Calculated properties

Crystal & Symmetry & System & Theory & Result & experimental value \\
\hline
Hf1 Se8 Sn3 & Cmmm & - & PBE & DOS near E_F (about ±0.4 eV) 0.355 states/eV per atom & - \\
Al1 Cu1 Fe1 Zn1 & P4mm & at 8 GPa & PBE & DOS near E_F (about ±0.2 eV) 0.526 states/eV per atom; mean Fermi speed 3.641 10⁵ m/s; spin polarization near the Fermi level -29.66 %; largest local spin magnetic moment μ_spin 2.024 μB & - \\
ordered Si0.375Ge0.625 & Pmm2 & +0.75% biaxial strain in the (100) plane & r²SCAN & d_max from Ge to its first coordination shell 2.459 Å; (100) out-of-plane strain -0.304 % & - \\
Cr1 O6 W1 & P4/nmm & - & PBEsol & calculated E_g 0.00 eV & - \\
Ba2 Nb1 O6 P1 & P4/mmm & - & RPBE & DOS near E_F (about ±0.2 eV) 0.062 states/eV per atom & - \\
sodium hexafluoroantimonate & Fm-3m & -0.8% uniaxial strain along [110] & PBEsol & V/N 18.7 Å³/atom & unstrained NaSbF6 (Fm-3m): volume 17.13 Å³/atom (diffraction) \\
Cu2InAlO4 & P-3m1 & -1.5% uniaxial strain along [0001] & PBE & mean strain normal to the load axis 0.578 % & - \\
ordered W0.75Mo0.25Si2 & P2/m & +3% biaxial strain in the (010) plane & PET-MAD-S 1.6 (machine-learned potential) & E_strain 35.97 meV atom⁻¹; average in-plane stress (tensile positive) 13.63 GPa & - \\